DFT results

hexagonal ordered AlSe0.5S0.5 (P-6m2, No. 187), biaxial ε∥ = +3%, (0001) plane
functional: r2SCAN+D4
electron band mass: 0.68 m₀

InGaAlAs3 (Cm), +1% uniaxial strain along [001]
functional: GFN1-xTB (tight binding)
strain energy Es: 0.308 meV per atom
applied uniaxial stress (σ > 0 for tension): 0.419 GPa

CdZn2Se3 (P3m1), P3m1 order with 33% unlike pairs
functional: r²SCAN
cell volume per atom: 24.7 Å³ per atom

Si2GeO6 (C222)
functional: r²SCAN
remark: doubtful
hole eff. mass (directional harmonic avg.): 2.993 m₀

tetragonal Li4CaSe2I2 (P4/mmm, No. 123)
functional: LAK
electron band mass: 0.62 m₀

rhombohedral ordered Na0.5Li0.5NbO3 (R3, No. 146)
functional: GGA-PBEsol
cell volume per atom: 11.3 Å³ per atom

monoclinic In3Al3P4As2 (Cm, No. 8), biaxial ε∥ = +0.8%, (010) plane
functional: PET-OMat-S+D3(BJ) (machine-learned potential)
cell volume per atom: 23.8 Å³ per atom

monoclinic ordered PdNiGe0.5Si1.5 (Pm, No. 6)
functional: GGA-PBEsol
shortest Pd–X distance (X in the first shell): 2.327 Å
distance from Pd to its farthest first-shell neighbor: 2.852 Å

trigonal ordered In0.75Ga0.25S (P3m1, No. 156), fixed In3GaSe4 cell
functional: HSE06@PBE
computed E_gap: 1.06 eV

HfMoSi2C4 (P3m1), -3% biaxial strain in the (0001) plane, other dimensions held
functional: r²SCAN
remark: doubtful
average DOS within approximately ±0.2 eV of the Fermi level: 0.237 states/eV per atom

hexagonal strontium digallide (P6/mmm, No. 191), uniaxial strain ∥ [1-100]: -4.5%, transverse dimensions constant
functional: GGA-PBEsol
remark: doubtful
strain energy Es: 22.23 meV per atom

body-centered cubic tungsten
functional: GGA-PBE
cell volume per atom: 16.2 Å³ per atom
measured: volume 15.85 Å³/atom (298 K, diffraction)

TlSe-type TlInS2 (I4/mcm), +3% shear strain between [001] and [100]
functional: GGA-PBEsol
strain energy Es: 0.750 meV per atom
shearing stress (τ): 0.327 GPa

orthorhombic HfNb2VO8 (Cmmm, No. 65), -0.8% uniaxial strain parallel to [001]
functional: r²SCAN
magnetic moment: 0.25 μB per atom

rutile VO2 (P42/mnm)
functional: GGA-PBEsol
formation energy from the elements: -2.44 eV/atom
measured: formation enthalpy -713 kJ/mol (tetragonal)

2H-molybdenum disulphide, pressurized to 1 GPa
functional: rev-vdW-DF2
cell volume per atom: 17.5 Å³ per atom
measured: MoS2 (P63/mmc) at ambient pressure: volume 17.73 Å³/atom (diffraction)

chalcopyrite lithium gallium telluride (I-42d, No. 122)
functional: PET-OMat-S (machine-learned potential)
cell volume per atom: 30.8 Å³ per atom

rhombohedral ordered Cd0.6Hg0.4S0.6Se0.4 (R3m, No. 160), biaxial ε∥ = -0.5%, (0001) plane
functional: r²SCAN
strain energy Es: 0.377 meV per atom
average in-plane normal stress (+ tensile, − compressive): -0.447 GPa

tetragonal diplatinum silicide (I4/mmm, No. 139), (001) plane strained biaxially by +1%, remaining dimensions unchanged
functional: GGA-PBE
wavenumber of the lowest-lying optical phonon at the Brillouin zone centre (negative if imaginary): 129.5 cm^-1

zincblende gallium nitride
functional: PBE+D3
cell volume per atom: 11.7 Å³ per atom
measured: GaN (P63mc): volume 11.52 Å³/atom (diffraction)

orthorhombic CrTaS4 (Cmmm, No. 65)
functional: SevenNet-l3i5 (machine-learned potential)
formation energy from the elements: -0.71 eV/atom

tetragonal Sr2ZrRuO6 (I4/m, No. 87), biaxial ε∥ = -3%, (001) plane
functional: MACE-MPA-0 (machine-learned potential)
cell volume per atom: 13.0 Å³ per atom

trigonal ordered Cd0.5Hg0.5Te0.875Se0.125 (P3m1, No. 156)
functional: SevenNet-l3i5 (machine-learned potential)
cell volume per atom: 36.0 Å³ per atom

trigonal ordered CdSe0.5Te0.5 (P3m1, No. 156)
functional: MACE-MPA-0 (machine-learned potential)
cell volume per atom: 33.5 Å³ per atom